Computed values

Compound, Space group, Case, Functional, Remark, Volume [Å^3/atom], expt.
Ba₃In₂As₃P, C2, pressurized to 2 GPa, PET-OMat-S (machine-learned potential), -, 31.2, -
Nb-Ni-Al compound NbNi₂Al, P4/mmm, -, r2SCAN+rVV10, -, 12.7, -
Ti-Ta-Mo compound Ti₂TaMo₃, Cmmm, under uniaxial strain of +1% in the [100] direction, LDA, -, 15.4, -
Sc-Zr compound Sc₃Zr, Cmmm, -, r2SCAN, -, 24.2, -
Y3Hg2Ga, P4/mmm, -, r2SCAN, -, 24.6, -
Hf2GeN4, P-3m1, -, TPSS, -, 13.8, -
ordered Mg₀.₂₅Cd₀.₇₅S₀.₅Se₀.₅, Fmm2, -, r2SCAN+D4, -, 26.1, -
Ti (titanium), Fddd, -, GFN1-xTB (tight binding), doubtful: it relaxed to a cell whose proportions differ from the given one's by over 8%, 18.7, Ti (P63/mmc): volume = 17.66 Å³/atom (diffraction)
barium zinc silicide BaZn₃Si, I4mm, -, PET-MAD-S 1.6 (machine-learned potential), -, 20.8, -
Ba2TeH2, P-3m1, at 8 GPa, LDA, -, 23.6, -
Rb₂P₂SO₅, Imm2, -, r2SCAN, -, 20.6, -
scandium indium sulfide ScInS₂, R3̄m, -, MACE-MPA-0+D3(BJ) (machine-learned potential), -, 21.8, -
Ti-Mo-Ga compound Ti₃MoGa₂, P2/m, -, r2SCAN, -, 15.6, -
monoclinic disilver carbonate, -, -0.75% (010) biaxial strain, PET-OMat-S+D3(BJ) (machine-learned potential), -, 12.4, unstrained Ag2CO3 (P21/m): volume = 12.57 Å³/atom (diffraction)
copper nickel oxide CuNiO₂, C2/m, -, r2SCAN+rVV10, doubtful, 9.4, -
ordered Sc₀.₂₅In₀.₅Al₀.₂₅N, Amm2, pressurized to 5 GPa, r2SCAN, -, 13.5, -